First-principles data

Ag₅In₄Sn (space group Cm, monoclinic) by DFT-PBEsol => computed band-gap energy 0.00 eV
super-Cmcm InSb, uniaxially strained by +0.8% along [001] by MACE-MPA-0 (machine-learned potential) (remark: doubtful: it relaxed to a cell whose proportions differ from the given one's by over 8%) => atomic volume 29.5 A^3/atom [lab value: unstrained InSb (F-43m): volume = 33.85 Å³/atom (diffraction)]
In₃P₂As (space group Cc, monoclinic), uniaxially strained by +0.5% along [001] by DFT-PBEsol => atomic volume 26.3 A^3/atom
BaSrZr2O6 (space group Fm-3m), at 8 GPa by DFT-PBE => CBM effective mass 0.49 m0
InB₇N₈ (space group Cmm2, orthorhombic), under 4 GPa pressure by DFT (LDA) (remark: doubtful: the k-points may have missed a band edge, or a crossing of bands) => CBM effective mass 0.85 m0
GaSe, two-dimensional structure by HSE06@PBE => computed Eg (direct) 2.670 eV
YCuCoP2 (space group I-4m2), -4.5% uniaxial strain along [001], other dimensions held by PW91 => mean density of states in a window of roughly ±0.2 eV centred on EF 0.337 states/eV per atom
fluorite-type BaCl₂ by PET-OMAD-S+D3(BJ) (machine-learned potential) => polycrystalline shear modulus in the Voigt-Reuss-Hill approximation 7.98 GPa, E_Hill 22.28 GPa, relative total energy (Pnma phase taken as zero) 19.84 meV per atom, Poisson's ratio (Hill) 0.396, longitudinal acoustic velocity (polycrystalline average) 3.507 km/s, polycrystalline shear wave velocity 1.457 km/s
Re₂SeMoO₁₂ (space group P4mm, tetragonal), lattice fixed to that of Re₂WMoO₁₂ by DFT-r2SCAN (remark: doubtful) => mean density of states in a window of roughly ±0.4 eV centred on EF 0.106 states/eV per atom
tetragonal HfO₂, uniaxially strained by +2% along [001] by DFT-PBE => E_strain 3.544 meV per atom, uniaxial stress (tension positive) 4.898 GPa
ScAlN₂ (space group P3m1, trigonal), uniaxially strained by -2.4% along [11-20] by DFT-PBEsol => mean ε_trans 0.883 %
GeCo (space group Pm-3m, cubic), FM ordering by DFT-PBE (remark: doubtful) => mean density of states in a window of roughly ±0.4 eV centred on EF 0.574 states/eV per atom, spin polarisation in the vicinity of the Fermi level -25.29 %
SrAl2HfO6 (space group Imm2), +1% biaxial strain in the (100) plane by vdW-DF2 => computed band-gap energy 4.07 eV
Cu2ZnGeTe4 (space group I-42m), +3% uniaxial strain along [001] by DFT-PBEsol => lowest q = 0 optical phonon frequency ν_opt (minus sign if imaginary) 52.85 cm-1
VMoTe₄ (space group P2/m, monoclinic) by DFT-PBEsol => formation energy per atom -0.21 eV/atom
1T-PtTe₂ by rev-vdW-DF2 => mean density of states in a window of roughly ±0.2 eV centred on EF 0.414 states/eV per atom
SnSi3Ge4 (space group P3m1), +3.6% biaxial strain in the (0001) plane by MACE-MPA-0 (machine-learned potential) => atomic volume 24.8 A^3/atom
Sc3Al2InN6 (space group C2/m), on the lattice of Sc3Al2GaN6 by DFT-PBE => computed Eg (direct) 0.757 eV
CuCrO2 (space group C2/m), +2.4% uniaxial strain along [001] by DFT-r2SCAN => maximum spin magnetic moment on a single atom 2.799 μ_B [lab value: unstrained CuCrO2 (R-3m): ordered moment = 2.8 μB (single crystal, for Cr, 5 K, neutron diffraction)]
CaAgAs (space group P6₃/mmc, hexagonal) by DFT-r2SCAN => atomic volume 22.4 A^3/atom [lab value: CaAgAs (P-62m): volume = 21.32 Å³/atom (diffraction)]
SrMn₂As₂ (space group P-3m1, trigonal), biaxially strained by -1% in the (0001) plane by DFT-PBEsol (remark: not the ground state) => net magnetization 0.94 μ_B/atom
Cd₃Cu₄O₇ (space group Imm2, orthorhombic) by SevenNet-0 (machine-learned potential) (remark: without LO-TO splitting) => highest-frequency Γ mode without LO–TO splitting 508 cm-1
SnSi2O6 (space group C2), -0.5% uniaxial strain along [100] by PBE0@PBE => computed Eg (direct) 6.040 eV
Pb2TiTaO6 (space group Fm-3m), at 4 GPa by DFT-PBEsol => computed band-gap energy 0.00 eV